Calculated properties

1. C2H6N10O2 (P-1), +2% biaxial strain in the (001) plane: r²SCAN+D3(BJ) cell volume per atom 9.0 Å³ per atom; vs experiment: unstrained C2H6N10O2 (P-1): volume 8.73 Å³/atom (153 K, diffraction)
2. Rh4Ti3V (I4/mmm, No. 139): HSE06 magnetic moment per atom 0.30 Bohr magnetons per atom
3. Mn2Sc (Fd-3m, No. 227): MACE-MPA-0 (machine-learned potential) B_0 144 GPa
4. NbNiSi (Imma): SevenNet-0 (machine-learned potential) cell volume per atom 13.3 Å³ per atom
5. CoSi2Ti2 (P4/mbm, No. 127): r²SCAN mass density 5.152 g cm⁻³, mean nearest-neighbour distance 2.373 Å, length of lattice vector a 5.897 Å, lattice constant c 3.909 Å, avg. NN distance at the Co site (4 neighbors) 2.269 Å
6. Nb2Pt3 (Immm, No. 71): LDA near-Fermi-level density of states (DOS, window half-width ≈ 0.2 eV) 0.614 states/eV per atom
7. GaHf4Mn (P4/mcc, No. 124): HSE06 E_form 0.07 eV per atom
8. Nb7Ta2 (C2/m, No. 12), at 2 GPa: r²SCAN length of lattice vector a 13.69 Å, unit-cell edge length b 4.644 Å, lattice constant c 5.420 Å, mass density 10.47 g cm⁻³, mean nearest-neighbour distance 2.820 Å
9. Hg3S2Se4Zn3 (Cm, No. 8): Stillinger-Weber (force field) (remark: without LO-TO splitting) maximum zone-center phonon frequency (no LO-TO splitting) 402 cm-1
10. Pb2STe (R3m), R3m order with 38% unlike pairs: r²SCAN cell volume per atom 30.5 Å³ per atom
11. AuSnZr (Pnma, No. 62): r²SCAN E_form -0.49 eV per atom
12. Cd5S7TeZn3 (Cm, No. 8): PBEsol E_form -0.62 eV per atom